PBEsol gives the point defect V(Mo)⁰ in orthorhombic MoCoP (Pnma) (simulation box of 24 atoms) an electronic DOS in a window of about ±0.4 eV centered on the Fermi energy of 0.732 states/eV per atom.
r2SCAN predicts that the point defect Li(Co) in A15 V₃Co (1/8 substitution) has a ΔE_sub of 2.62 eV.
HSE12s gives the point defect V(Se)⁰ (site 3 of 7) in monoclinic TaW₃SSe₇ (Cm) (simulation box of 24 atoms) an electronic DOS in a window of about ±0.4 eV centered on the Fermi energy of 0.078 states/eV per atom.
r2SCAN predicts that trigonal KV₂Cl₆ (P-31m) has an a of 6.267 Å, a c-axis length of 7.046 Å, a density of 2.450 g/cm³, a mean nearest-neighbour distance of 2.509 Å and a mean bond length at the Cl site for 2-fold coordination of 2.433 Å.
r²SCAN+rVV10 gives the point defect Li(Bi) (site 2 of 2) in trigonal GeBi₄Te₇ (P-3m1) (1/12 substitution) a computed widest gap in the density of states around EF of 0.738 eV and a computed E_LUMO − E_HOMO of 0.000 eV. Experiment gives undoped GeBi4Te7 (P-3m1) a band gap of 0.21 eV (powder, temperature dependence of resistivity in the intrinsic region).
rev-vdW-DF2+U gives the tetragonal GdCr₂Si₂ (1 0 0) surface (I4/mmm) (t_film = 7.6 Å) (remark: doubtful: it includes the strain energy of another functional's geometry) an E_surf of 2.12 J m⁻².
r2SCAN gives Ru substituting for Fe (next to 8 Fe) in Fe6Si (R-3m) (1 in 24) an electronic DOS in a window of about ±0.4 eV centered on the Fermi energy of 0.589 states/eV per atom, a spin polarization near the Fermi level of -35.32 %, a net magnetic moment of the simulation cell (spin only) of 58.39 Bohr magnetons and a largest local magnetic moment (spin contribution) of 2.752 Bohr magnetons.
HSE06 gives the rhombohedral Ag₆Al (0001) surface (R-3) (t_film = 7.0 Å) a workfunction of 4.56 eV.
HSE06 predicts that the tetragonal ThNiSi (1 1 0) surface (I4₁md) (t_film = 10.0 Å) has an electronic DOS in a window of about ±0.2 eV centered on the Fermi energy of 0.608 states/eV per atom.
PBEsol predicts that the tetragonal CsRbCaCl₄ (1 0 0) surface (I4mm) (t_film = 10.6 Å) has an ionization energy of 6.22 eV.
LAK predicts that the point defect P(Se) (site 2 of 3) in orthorhombic Cd₃Se₂Te (Fdd2) (1/8 substitution) (remark: doubtful: it includes the strain energy of another functional's geometry) has a ΔE_sub of 2.30 eV.
HSE06 gives the rhombohedral PtAu₃ (11-20) surface (R-3m) (t_film = 8.5 Å) a workfunction of 4.87 eV.
PET-OMat-S (machine-learned potential) gives Cd2Zn5S5Se2 (R3m) a bulk elastic modulus of 59 GPa.
HSE06 predicts that the orthorhombic Ca₂Ni (0 1 0) surface (Pnma) (t_film = 3.9 Å) (remark: doubtful: it includes the strain energy of another functional's geometry) has an E_surf of 0.69 J m⁻².
r2SCAN gives the monoclinic Cs₂PbZn₂S₄ (0 1 0) surface (C2/m) (t_film = 6.1 Å) an E_surf of 0.41 J m⁻².
TASK predicts that a (010)-oriented film of Ca₃Pd (roughly 10 angstroms thick) has an electronic DOS in a window of about ±0.2 eV centered on the Fermi energy of 0.608 states/eV per atom.
SevenNet-0 (machine-learned potential) gives the point defect Sn(Si)⁰ (next to 4 Ge) in orthorhombic SnSi₇C₂Ge₆ (Imm2) (pure-element reservoirs, 32-atom supercell) (remark: doubtful: it relaxed to a cell whose proportions differ from the given one's by over 8%) a defect formation energy of 0.69 eV.
HISS predicts that monoclinic NiAu₅In₄ (C2/m) has an electronic DOS in a window of about ±0.2 eV centered on the Fermi energy of 0.342 states/eV per atom.
r2SCAN predicts that tetragonal TiMo₂ (I4/mmm) has an electronic DOS in a window of about ±0.4 eV centered on the Fermi energy of 0.859 states/eV per atom.
HSE06 gives the point defect Liᵢ⁰ in orthorhombic SnSi₁₁ (C222) (simulation box of 48 atoms) a computed widest gap in the density of states around EF of 0.935 eV and a computed E_LUMO − E_HOMO of 0.000 eV.
r2SCAN gives the point defect V(Mo)⁰ in monoclinic Zr₂WMoC₄ (P2/m) (pure-element reservoirs, 32-atom supercell) a defect formation energy of 4.29 eV.
r²SCAN+D4 predicts that the (100) surface of Ag2InBS4 (I-4) (5.5 Å film) has an ionization energy of 5.58 eV.
LDA gives the point defect V(Cl)⁰ (site 5 of 5) in monoclinic La₂Cl₅At (Pm) (pure-element reservoirs, 32-atom supercell) (remark: doubtful: it includes the strain energy of another functional's geometry) a defect formation energy of 4.34 eV.
LDA predicts that the point defect In(Sn) in cubic AgCu₄Sn (F-43m) (1/4 substitution) (remark: doubtful: it includes the strain energy of another functional's geometry) has a ΔE_sub of -0.01 eV.